- rhombohedral Cr2AlGaO6 in R3: PET-OMat-S (machine-learned potential) (remark: not the ground state) Hill-averaged shear modulus G_H 109.6 GPa, modulus of elasticity (Hill average) 279.2 GPa, elastic constant C11 368.3 GPa, elastic constant C12 142.0 GPa, elastic constant C13 127.1 GPa, elastic constant C33 324.9 GPa
- orthorhombic ZnSiO3 in Imm2: SevenNet-l3i5+D3(BJ) (machine-learned potential) Hill-averaged shear modulus G_H 82.24 GPa, modulus of elasticity (Hill average) 215.5 GPa, polycrystalline Poisson's ratio ν (Hill average) 0.310, polycrystalline longitudinal sound velocity 7.502 km/s, speed of sound (shear waves, polycrystal) 3.934 km/s, Debye characteristic temperature from elastic data 633.5 K
- cubic FeGa in Pm-3m: MACE-MPA-0 (machine-learned potential) Hill-averaged shear modulus G_H 30.24 GPa, modulus of elasticity (Hill average) 83.29 GPa, elastic constant C11 115.7 GPa, elastic constant C12 111.7 GPa, elastic constant C44 91.32 GPa, polycrystalline Poisson's ratio ν (Hill average) 0.377
- rhombohedral In2TeSe in R3m: PBE+D3(BJ) Hill-averaged shear modulus G_H 13.32 GPa, modulus of elasticity (Hill average) 33.95 GPa, elastic constant C11 54.79 GPa, elastic constant C12 16.44 GPa, elastic constant C13 14.57 GPa, elastic constant C33 32.75 GPa
- rhombohedral Zn2GeSnO6 in R3: rigid-ion Morse (force field) Hill-averaged shear modulus G_H 71.84 GPa, modulus of elasticity (Hill average) 188.2 GPa, elastic constant C11 332.6 GPa, elastic constant C12 131.2 GPa, elastic constant C13 80.51 GPa, elastic constant C33 259.1 GPa
- cubic WV2 in Fd-3m, in the TaV2 lattice: PET-OMAD-S (machine-learned potential) Hill-averaged shear modulus G_H 69.76 GPa, modulus of elasticity (Hill average) 186.0 GPa, elastic constant C11 291.1 GPa, elastic constant C12 133.4 GPa, elastic constant C44 64.26 GPa, polycrystalline Poisson's ratio ν (Hill average) 0.333
- orthorhombic Ta2SiGe in Pmmm: PET-MAD-S 1.6 (machine-learned potential) Hill-averaged shear modulus G_H 76.04 GPa, modulus of elasticity (Hill average) 199.2 GPa, polycrystalline Poisson's ratio ν (Hill average) 0.310, polycrystalline longitudinal sound velocity 4.834 km/s, speed of sound (shear waves, polycrystal) 2.537 km/s, Debye characteristic temperature from elastic data 333.5 K
- tetragonal In2AlPAs2 in I-4m2: PET-OMat-S+D3(BJ) (machine-learned potential) Hill-averaged shear modulus G_H 30.00 GPa, modulus of elasticity (Hill average) 77.75 GPa, elastic constant C11 110.9 GPa, elastic constant C12 29.28 GPa, elastic constant C13 50.59 GPa, elastic constant C33 88.37 GPa
- rhombohedral Mg3ZnO4 in R-3m: PET-OMAD-S (machine-learned potential) Hill-averaged shear modulus G_H 105.8 GPa, modulus of elasticity (Hill average) 263.6 GPa, energy difference ΔE with respect to the Pm-3m phase 6.22 meV per atom
- orthorhombic Mn2PtPd in Pmmm: MACE-MPA-0 (machine-learned potential) (remark: not the ground state) Hill-averaged shear modulus G_H 50.64 GPa, modulus of elasticity (Hill average) 138.0 GPa, polycrystalline Poisson's ratio ν (Hill average) 0.363, polycrystalline longitudinal sound velocity 4.567 km/s, speed of sound (shear waves, polycrystal) 2.119 km/s, Debye characteristic temperature from elastic data 287.2 K
- wurtzite GaN in P63mc: GFN1-xTB (tight binding) Hill-averaged shear modulus G_H 52.92 GPa, modulus of elasticity (Hill average) 134.5 GPa, elastic constant C11 175.8 GPa, elastic constant C12 64.59 GPa, elastic constant C13 49.47 GPa, elastic constant C33 201.1 GPa; vs measured: shear modulus 123 GPa (isotropic average of measured elastic constants), Young's modulus 294 GPa, C11 390 GPa (wurtzite), C12 145 GPa (298 K), C13 106 GPa (wurtzite, single crystal, bulk), C33 398 GPa (single crystal, 300 K)
- trigonal Te in P3121: PET-OMat-S (machine-learned potential) Hill-averaged shear modulus G_H 11.56 GPa, modulus of elasticity (Hill average) 29.94 GPa, elastic constant C11 32.33 GPa, elastic constant C12 15.32 GPa, elastic constant C13 20.59 GPa, elastic constant C33 49.28 GPa; vs measured: shear modulus 16.67 GPa (A8, approximate), Young's modulus 41.3 GPa (298 K, crystallographic direction not reported), C11 33 GPa (single crystal), C12 8.45 GPa (single crystal), C13 24.5 GPa (single crystal), C33 72.2 GPa (trigonal, single crystal)
- cubic VO2 in Fm-3m: PET-OMat-S (machine-learned potential) Hill-averaged shear modulus G_H 131.6 GPa, modulus of elasticity (Hill average) 338.2 GPa, elastic constant C11 599.5 GPa, elastic constant C12 94.27 GPa, elastic constant C44 82.33 GPa, polycrystalline Poisson's ratio ν (Hill average) 0.285
- monoclinic CdGaS2Cl in P2/m: MACE-MPA-0 (machine-learned potential) (remark: doubtful: the cell is unstable against strain in DFT) Hill-averaged shear modulus G_H 16.91 GPa, modulus of elasticity (Hill average) 44.86 GPa, polycrystalline Poisson's ratio ν (Hill average) 0.326, polycrystalline longitudinal sound velocity 4.128 km/s, speed of sound (shear waves, polycrystal) 2.097 km/s, Debye characteristic temperature from elastic data 241.5 K
- C40 CrSi2: PW91 Hill-averaged shear modulus G_H 148.8 GPa, modulus of elasticity (Hill average) 351.8 GPa, elastic constant C11 380.9 GPa, elastic constant C12 62.84 GPa, elastic constant C13 96.48 GPa; vs measured: shear modulus 153.3 GPa (single crystal), Young's modulus 354.6 GPa (single crystal), C11 372.2 GPa (single crystal), C12 45.3 GPa (single crystal), C13 82.6 GPa (single crystal)
- orthorhombic TaNbSb2 in Imm2: GGA-PBEsol (remark: doubtful) Hill-averaged shear modulus G_H 52.37 GPa, modulus of elasticity (Hill average) 140.0 GPa, polycrystalline Poisson's ratio ν (Hill average) 0.337, polycrystalline longitudinal sound velocity 4.524 km/s, speed of sound (shear waves, polycrystal) 2.246 km/s, Debye characteristic temperature from elastic data 273.4 K
- In2CO in P4/mmm: MACE-MPA-0 (machine-learned potential) Hill-averaged shear modulus G_H 55.44 GPa, modulus of elasticity (Hill average) 146.2 GPa, elastic constant C11 184.1 GPa, elastic constant C12 89.37 GPa, elastic constant C13 104.3 GPa, elastic constant C33 264.4 GPa
- NbV3C2N2 in Pmm2: PET-MAD-S 1.6 (machine-learned potential) Hill-averaged shear modulus G_H 208.9 GPa, modulus of elasticity (Hill average) 501.8 GPa
- trigonal S in P3221: PBE+D3(BJ) Hill-averaged shear modulus G_H 10.86 GPa, modulus of elasticity (Hill average) 27.32 GPa, elastic constant C11 17.02 GPa, elastic constant C12 6.18 GPa, elastic constant C13 14.53 GPa; vs measured: S (Fddd): Young's modulus 19.5 GPa; S (amorphous, glassy): shear modulus 2.1 GPa (273 K)
- tetragonal InYAl2N4 in P-42m: PET-OMat-S (machine-learned potential) Hill-averaged shear modulus G_H 58.55 GPa, modulus of elasticity (Hill average) 154.8 GPa, elastic constant C11 200.9 GPa, elastic constant C12 109.3 GPa, elastic constant C13 119.6 GPa, elastic constant C33 203.9 GPa
- cubic Sn in Fd-3m, under 8 GPa: PET-MAD-S 1.6 (machine-learned potential) Hill-averaged shear modulus G_H 11.66 GPa, modulus of elasticity (Hill average) 33.29 GPa, elastic constant C11 84.94 GPa, elastic constant C12 73.07 GPa, elastic constant C44 18.27 GPa; vs measured: Sn (Fd-3m) at ambient pressure: C12 29.3 GPa (inelastic neutron scattering), C44 32 GPa (inelastic neutron scattering data); Sn (I41/amd) at ambient pressure: shear modulus 19 GPa (single crystal), Young's modulus 55 GPa (polycrystal, rolled); Sn (gray tin, Fd-3m) at ambient pressure: C11 69 GPa (300 K)
- tetragonal Sc2InN3 in I4/mmm: GGA-PBE Hill-averaged shear modulus G_H 122.3 GPa, modulus of elasticity (Hill average) 300.3 GPa, elastic constant C11 372.6 GPa, elastic constant C12 69.67 GPa, elastic constant C13 116.7 GPa
- Hg2SeTe in P3m1: PET-OMat-S (machine-learned potential) Hill-averaged shear modulus G_H 13.10 GPa, modulus of elasticity (Hill average) 35.01 GPa, elastic constant C11 53.72 GPa, elastic constant C12 29.62 GPa, elastic constant C13 22.60 GPa, elastic constant C33 62.91 GPa
- CSi9 in I-4: PET-OMat-S (machine-learned potential) Hill-averaged shear modulus G_H 68.28 GPa, modulus of elasticity (Hill average) 166.7 GPa, elastic constant C11 176.8 GPa, elastic constant C12 52.57 GPa, elastic constant C13 66.11 GPa, elastic constant C33 171.1 GPa
- low cristobalite (SiO2): PET-OMat-S+D3(BJ) (machine-learned potential) Hill-averaged shear modulus G_H 31.47 GPa, modulus of elasticity (Hill average) 57.99 GPa, elastic constant C11 42.03 GPa, elastic constant C12 22.16 GPa, elastic constant C13 -4.43 GPa, elastic constant C33 43.39 GPa; vs measured: shear modulus 39.1 GPa (Hill average of Brillouin-scattering elastic constants), Young's modulus 65.2 GPa (single crystal, Brillouin scattering), C11 59.4 GPa (Brillouin scattering), C12 3.8 GPa (single crystal, Brillouin scattering), C13 -4.4 GPa (Brillouin scattering), C33 42.4 GPa (single crystal, Brillouin scattering)
- CaNaO2 in P4/mmm: SevenNet-0 (machine-learned potential) Hill-averaged shear modulus G_H 33.67 GPa, modulus of elasticity (Hill average) 87.35 GPa, frequency of the highest optical mode at Γ in the computed cell 406.8 cm⁻¹, polycrystalline Poisson's ratio ν (Hill average) 0.297, polycrystalline longitudinal sound velocity 6.425 km/s, speed of sound (shear waves, polycrystal) 3.452 km/s
- KTlI2 in P-3m1: PET-MAD-S 1.6 (machine-learned potential) Hill-averaged shear modulus G_H 5.69 GPa, modulus of elasticity (Hill average) 14.91 GPa, elastic constant C11 16.87 GPa, elastic constant C12 10.54 GPa, elastic constant C13 10.58 GPa, elastic constant C33 21.95 GPa
- zinc-blende SiGe in F-43m: GGA-PBEsol Hill-averaged shear modulus G_H 57.35 GPa, modulus of elasticity (Hill average) 139.3 GPa, energy difference ΔE with respect to the Imm2 phase 6.45 meV per atom, polycrystalline Poisson's ratio ν (Hill average) 0.214, theoretical Vickers hardness (H_v, empirical model) 8.660 GPa
- B2 LuAu in Pm-3m: MACE-MPA-0 (machine-learned potential) Hill-averaged shear modulus G_H 44.68 GPa, modulus of elasticity (Hill average) 116.2 GPa, elastic constant C11 158.4 GPa, elastic constant C12 66.41 GPa, elastic constant C44 43.84 GPa, polycrystalline Poisson's ratio ν (Hill average) 0.300
- orthorhombic GaAlAsBi in I212121, in the GaAlAsSb lattice: r2SCAN meta-GGA Hill-averaged shear modulus G_H 35.62 GPa, modulus of elasticity (Hill average) 91.20 GPa, polycrystalline Poisson's ratio ν (Hill average) 0.280, polycrystalline longitudinal sound velocity 4.367 km/s, speed of sound (shear waves, polycrystal) 2.414 km/s
- trigonal Ga2AlP3 in P3m1: GGA-PBE Hill-averaged shear modulus G_H 49.72 GPa, modulus of elasticity (Hill average) 123.1 GPa, elastic constant C11 153.4 GPa, elastic constant C12 45.69 GPa, elastic constant C13 36.19 GPa
- trigonal InGa2Sb3 in P3m1: GGA-PBE (remark: doubtful) Hill-averaged shear modulus G_H 22.04 GPa, modulus of elasticity (Hill average) 56.12 GPa, elastic constant C11 70.86 GPa, elastic constant C12 29.18 GPa, elastic constant C13 21.80 GPa, elastic constant C33 83.94 GPa